Ca2Os3B5 (C2): theory against experiment

### Volume
| source | value | notes |
|---|---|---|
| expt. | 14.06 Å³/atom | diffraction |
| PBE | 14.15 Å³/atom | calculated |
| r²SCAN | 13.97 Å³/atom | calculated |